* lanthanum yttrium oxide (#11): HSE06 theoretical band gap 4.21 eV
* LaZn2 (#189): r²SCAN formation enthalpy -0.34 eV/atom; vs observed: LaZn2 (Imma): formation enthalpy -101.1 kJ/mol (powder, 298 K, solution calorimetry in liquid tin)